First-principles data

According to PBE, V4Mn2Si5 (Ibam) has a maximum spin magnetic moment on a single atom of 2.810 Bohr magnetons. At the WC level, FeSi-type CoSi (-2% (001) biaxial strain) shows a computed bandgap energy of 0.00 eV. According to PBE+D3(BJ), AlInO3 (R32) (-0.75% (11-20) biaxial strain) has a CBM effective mass of 0.25 m_e. At the PBE level, Ni3PtFe4 (Cmmm) (+1% axial strain in the [010] direction) shows a lattice parameter along the a axis of 5.117 Å, a cell parameter along the b axis of 7.380 Å, a lattice parameter c of 5.123 Å, a theoretical density of 10.21 g cm⁻³, an average nearest-neighbor distance ⟨d_NN⟩ of 2.520 Å and a shortest Pt–X distance (X in the first shell) of 2.559 Å. According to PBE, hexagonal FeSe (P63/mmc) (+1.5% biaxial strain parallel to (0001), zero out-of-plane strain) has a total magnetic moment per atom of 1.23 μB/atom. According to PBEsol, Zn2GaAl3O8 (Cm) (remark: doubtful) has a m_h* (harmonic average over directions) of 1.492 m_e. At the LDA level, CoMo (Pm-3m) shows a total magnetic moment per atom of 0.76 μB/atom. According to HSE06@PBE, PtCs2Cl6 (Fm-3m) has a computed bandgap energy of 3.44 eV. In experiments on it, the optical gap is 2.16 eV (powder). According to PBE+D3(BJ), Sn2GeSe6 (P-31m) (under 3 GPa) has a ΔV/V_0 of -7.817 %. According to PBEsol, SnSi7C8 (P3m1) (-1% uniaxial strain along [0001]) has a static relative permittivity of 11.0. According to SevenNet-0 (machine-learned potential), Ba2YNbO6 (Fm-3m) (-0.75% biaxial strain in the (110) plane) has a strain energy E_s of 1.357 meV per atom and an average in-plane stress (tensile positive) of -1.870 GPa. According to PET-OMat-S+D3(BJ) (machine-learned potential), Al5P3As2 (I-4m2) has a lowest zone-center optical phonon frequency (negative if imaginary) of 77.44 1/cm. At the PBEsol level, CdMgTe2 (P-4m2) shows a static relative permittivity of 9.5. At the GFN1-xTB (tight binding) level, GeSi3C4 (P3m1) (-0.75% biaxial strain in the (0001) plane) shows a computed bandgap energy of 2.59 eV. At the PBEsol level, SnHfPb2O6 (I4mm) shows an energy per atom referenced to the Pmm2 atomic arrangement of -11.38 meV per atom. At the PET-OMat-S (machine-learned potential) level, CuNiRu (P3m1) shows a lowest zone-center optical phonon frequency (negative if imaginary) of 108.4 1/cm.